Simulation summary

monoclinic In₃AsS₃ in #8, under biaxial strain of -2.25% in the (010) plane / DFT (PBEsol) / computed minimum vertical band gap 0.456 eV
monoclinic CdN₆ (cadmium nitride) in #14 / HSE06+D3(BJ) / computed minimum vertical band gap 4.199 eV
rhombohedral S, at a pressure of 1.5 GPa / evGW0@r²SCAN / computed minimum vertical band gap 3.817 eV
C6Cl2N2S4 in P21/c / r²SCAN+D3(BJ) / computed minimum vertical band gap 0.978 eV
monoclinic Te₂PtS₆ in #12, +1.5% [010] uniaxial strain, lateral dimensions fixed / r²SCAN+rVV10 / computed minimum vertical band gap 0.993 eV
monoclinic Cs₃GeSb₃ in #8 / DFT (PBEsol) (remark: doubtful: the gap is so narrow that the bands may be crossed or inverted) / computed minimum vertical band gap 0.020 eV
orthorhombic BaSiO₃ in #19, under biaxial strain of -1.2% in the (100) plane / hybrid DFT (HSE06) / computed minimum vertical band gap 6.489 eV
C4H8N2O3 in P21, at 2 GPa / DSH / computed minimum vertical band gap 8.642 eV
orthorhombic InB₄N₅ in #44 / DFT (LDA) / computed minimum vertical band gap 2.315 eV
trigonal SrTiV₂O₈ (strontium titanium vanadium oxide) in #164, under biaxial strain of +3.6% in the (112̄0) plane / DFT (PBEsol) / computed minimum vertical band gap 2.161 eV
orthorhombic C₅H₃I₂N in #42, -0.75% uniaxial deformation along [100] / DD-RSH-CAM / computed minimum vertical band gap 5.878 eV
anti-Ruddlesden–Popper Ca₄Bi₂O / DFT (r2SCAN) / computed minimum vertical band gap 1.488 eV
trigonal CoCl₃ (cobalt chloride) in #162 / DFT (LDA) / computed minimum vertical band gap 1.108 eV
KSbF6 in Fm-3m / GW (G0W0 from PBE) / computed minimum vertical band gap 10.46 eV
orthorhombic SnH₃Br in #36 / HSE06+D3 / computed minimum vertical band gap 5.217 eV / harmonic mean of the directional hole effective masses 1.303 m₀
Ge3SeTe2 in Pmmn / HLE17 / computed minimum vertical band gap 0.949 eV
C20H8S2 in P21/c, at 4 GPa / DSH / computed minimum vertical band gap 3.238 eV
triclinic ordered Ag₂Si₀.₅Ge₀.₅S₃ in #1, +2% uniaxial deformation along [100] / mBJ / computed minimum vertical band gap 1.630 eV
Tl6WO12 in R-3 / GLLB-SC / computed minimum vertical band gap 1.079 eV
trigonal HgO (mercury oxide) in #154 / HSE06+D3 / computed minimum vertical band gap 2.812 eV
orthorhombic Rb₄AgI₅ (rubidium silver iodide) in #71, keeping the Rb₄KI₅ lattice / DFT (r2SCAN) / computed minimum vertical band gap 2.686 eV
orthorhombic PbCd₃SeTe₃ in #25, under biaxial strain of +0.5% in the (001) plane / DFT (LDA) / computed minimum vertical band gap 1.354 eV
monoclinic CaSi₂O₅ in #15, keeping the CaGe₂O₅ lattice / DFT (r2SCAN) / computed minimum vertical band gap 4.671 eV
tetragonal LiAlSe₂ (lithium aluminum selenide) in #122 / hybrid DFT (HSE06) / computed minimum vertical band gap 3.995 eV / harmonic mean of the directional hole effective masses 0.564 m₀; vs measured: LiAlSe2 (Pna21): band gap 3.6 eV (powder, optical band gap)
triclinic ordered Zn₀.₅Cd₀.₅GeP₁.₅As₀.₅ in #1 / hybrid DFT (HSE06) / computed minimum vertical band gap 1.639 eV / median optical transition energy E_med 4.611 eV
high-temperature La₂WO₆, -2.25% biaxial (001) strain at constant perpendicular cell length / hybrid DFT (HSE06) / computed minimum vertical band gap 4.417 eV
triclinic C₅₄H₅₈Ge₂ in #2 / r²SCAN+D3(BJ) / computed minimum vertical band gap 0.800 eV
orthorhombic ThSF₂ in #59 / hybrid DFT (HSE06) / computed minimum vertical band gap 4.111 eV / harmonic mean of the directional hole effective masses 0.577 m₀
orthorhombic B₆NP₅ in #25, under biaxial strain of -1.5% in the (001) plane / DD-RSH-CAM / computed minimum vertical band gap 1.724 eV / median optical transition energy E_med 7.287 eV
monoclinic KBe₂F₅ (potassium beryllium fluoride) in #5, +1% uniaxial deformation along [001] / DFT (r2SCAN) / computed minimum vertical band gap 8.380 eV
Na4BaAs2 in R-3m / r²SCAN+rVV10 / computed minimum vertical band gap 1.121 eV
monoclinic Pb₅SnSe₆ (lead tin selenide) in #12 / hybrid DFT (HSE06) / computed minimum vertical band gap 0.562 eV